DFT results

Formula & Symmetry & System & Theory & Remark & Result & expt. \\
\hline
B82 Ni₂In & - & - & TPSS & - & DOS near E_F (about ±0.2 eV) 0.688 states/eV per atom & - \\
Ti₂Pd₃ & No. 63 & - & PET-OMAD-S (machine-learned potential) & - & volume 15 A^3/atom & volume 15.33 Å³/atom (diffraction) \\
HfNb₃N₄ & No. 166 & P = 2 GPa & PBEsol & - & unit-cell parameter a 3.109 Å; unit-cell edge length c 30.49 Å; density ρ 10.02 g/cm^3; mean nearest-neighbour distance 2.194 Å; minimum distance from N to its nearest neighbors 2.179 Å; longest N–neighbour distance in the first coordination sphere 2.214 Å & - \\
Cu₂ScGaO₄ & No. 164 & - & PBEsol & - & elastic tensor component C33 440.6 GPa; elastic tensor component C44 22.89 GPa & - \\
MnCo₃Ni & No. 160 & P = 4 GPa & r2SCAN & - & magnetic moment 1.7 μB/atom & - \\
WMo₃S₈ & - & two-dimensional (2D) nanosheet & GLLB-SC & - & CBM effective mass 0.40 m0 & - \\
B₂NP & No. 164 & - & rVV10 & without LO-TO splitting & highest optical phonon frequency at Γ 1166 cm-1 & - \\
FeAl2O4 & Fd-3m & +2% uniaxial strain along [110] & MACE-MPA-0 (machine-learned potential) & - & energy difference ΔE with respect to the unstrained lattice 2.362 meV per atom; σ (uniaxial, tension positive) 3.795 GPa & - \\
Ti₂AlGaO₆ & No. 146 & (0001) in-plane biaxial strain of +3%, no out-of-plane cell relaxation & PET-OMat-S (machine-learned potential) & - & energy difference ΔE with respect to the unstrained lattice 25.14 meV per atom; mean in-plane stress σ_∥ (positive = tensile) 11.85 GPa & - \\
SnBiSbTe₄ & - & two-dimensional (2D) nanosheet & PBEsol & - & E_vac − E_VBM 5.0 eV & - \\
In₃GaSb₄ & No. 160 & - & r2SCAN & - & DOS near E_F (about ±0.2 eV) 0.029 states/eV per atom & - \\
inverse perovskite lithium barium fluoride & - & shear strain of +1.5% between the [110] and [001] directions & optB88-vdW & - & calculated minimum vertical band gap 6.738 eV & unstrained LiBaF3 (Pm-3m): optical gap 10.08 eV (single crystal, VUV absorption edge) \\